Calculated properties

Calculations on Ba4O3 (P-43m) (+3.6% biaxial strain in the (111) plane, other dimensions held) with GGA-PBEsol (remark: without LO-TO splitting) yield a maximum zone-center phonon frequency (no LO-TO splitting) of 308 cm^-1.

Calculations on Ta3Mo (#71) with HSE (remark: without LO-TO splitting) yield a maximum zone-center phonon frequency (no LO-TO splitting) of 218 cm^-1.

Calculations on CuAgIn2Se2Te2 (#1) (+2.25% [010]/[100] shear strain) with GGA-PBEsol (remark: without LO-TO splitting) yield a maximum zone-center phonon frequency (no LO-TO splitting) of 201 cm^-1.

With DFT-LDA, we obtain for ZrS3 (#11) (uniaxial strain ε = -2% along [100]) (remark: without LO-TO splitting) a maximum zone-center phonon frequency (no LO-TO splitting) of 497 cm^-1. Experiment gives unstrained ZrS3 (P21/m) a highest zone-centre phonon of 527 cm⁻¹ (298 K, Ag mode, Raman).

Calculations on GaAlB2N4 (Pm) with GGA-PBEsol (remark: without LO-TO splitting) yield a maximum zone-center phonon frequency (no LO-TO splitting) of 1010 cm^-1.

Calculations on ordered Sc0.625In0.375N (#166) with PET-MAD-S 1.6 (machine-learned potential) (remark: without LO-TO splitting) yield a maximum zone-center phonon frequency (no LO-TO splitting) of 674 cm^-1.

With r²SCAN, we obtain for Sc2RuPd (#123) (remark: without LO-TO splitting) a maximum zone-center phonon frequency (no LO-TO splitting) of 326 cm^-1.

Calculations on trigonal Se (#152) ((0001) biaxial strain, ε = +3%) with rev-vdW-DF2 (remark: without LO-TO splitting) yield a maximum zone-center phonon frequency (no LO-TO splitting) of 202 cm^-1. Measurements on unstrained Se (trigonal, P3121) find a highest zone-centre phonon of 29.5 meV (A1 mode, Raman).

With r²SCAN, we obtain for Al3BN2As2 (#8) (remark: without LO-TO splitting) a maximum zone-center phonon frequency (no LO-TO splitting) of 773 cm^-1.

Calculations on ordered In2.5Ga0.5S4 (#82) (uniaxial strain ε = +2% along [110]) with PET-OMAD-S (machine-learned potential) (remark: without LO-TO splitting) yield a maximum zone-center phonon frequency (no LO-TO splitting) of 324 cm^-1.

Calculations on LiLuS2 (#164) with SevenNet-0 (machine-learned potential) (remark: without LO-TO splitting) yield a maximum zone-center phonon frequency (no LO-TO splitting) of 312 cm^-1.

With r²SCAN, we obtain for ZrPt8 (#139) (remark: without LO-TO splitting) a maximum zone-center phonon frequency (no LO-TO splitting) of 206 cm^-1.

Calculations on KCd2GaSe4 (I-4) with GGA-PBEsol (remark: without LO-TO splitting) yield a maximum zone-center phonon frequency (no LO-TO splitting) of 226 cm^-1.

With HSE, we obtain for La3AuGa2 (#123) (remark: without LO-TO splitting) a maximum zone-center phonon frequency (no LO-TO splitting) of 126 cm^-1.

With r²SCAN, we obtain for delafossite CuInO2 (#166) (+1.2% [0001]/[1-100] shear strain) (remark: without LO-TO splitting) a maximum zone-center phonon frequency (no LO-TO splitting) of 671 cm^-1. In experiments on unstrained CuInO2 (3-layer polytype, R-3m), the highest zone-centre phonon is 678 cm⁻¹ (powder, Raman).

Calculations on Ag2HgSiS2Se2 (#42) with PET-MAD-S 1.6+D3(BJ) (machine-learned potential) (remark: without LO-TO splitting) yield a maximum zone-center phonon frequency (no LO-TO splitting) of 477 cm^-1.

Calculations on HfSn2Te6 (#164) ((0001) biaxial strain, ε = -1%) with r²SCAN+D3(BJ) (remark: without LO-TO splitting) yield a maximum zone-center phonon frequency (no LO-TO splitting) of 195 cm^-1.

Calculations on Mg2ZrO4 (#12) with PET-OMAD-S (machine-learned potential) (remark: without LO-TO splitting) yield a maximum zone-center phonon frequency (no LO-TO splitting) of 698 cm^-1.

Calculations on TaRh (#123) (with the lattice vectors of TaPt) with DFT-LDA (remark: without LO-TO splitting) yield a maximum zone-center phonon frequency (no LO-TO splitting) of 178 cm^-1.

With GGA-PBEsol, we obtain for NbV5 (P-3m1) (remark: without LO-TO splitting) a maximum zone-center phonon frequency (no LO-TO splitting) of 271 cm^-1.

Calculations on AlGa2NAs2 (#44) (uniaxial strain ε = +1.5% along [100]) with r²SCAN (remark: without LO-TO splitting) yield a maximum zone-center phonon frequency (no LO-TO splitting) of 465 cm^-1.

Calculations on Ca2Cu4Te3Se (#8) (under 1.5 GPa pressure) with r²SCAN (remark: without LO-TO splitting) yield a maximum zone-center phonon frequency (no LO-TO splitting) of 211 cm^-1.

With r²SCAN, we obtain for InAlPSb (#25) (under 2 GPa pressure) (remark: without LO-TO splitting) a maximum zone-center phonon frequency (no LO-TO splitting) of 386 cm^-1.

Calculations on K2GeSeTe (#11) with r²SCAN (remark: without LO-TO splitting) yield a maximum zone-center phonon frequency (no LO-TO splitting) of 260 cm^-1.